First-principles data

Experiment gives O2 Ti1 (P42/mnm) a volume of 10.38 Å³/atom (diffraction). PBEsol predicts that O2 Ti1 in P6222 has an average volume per atom of 20 A^3/atom.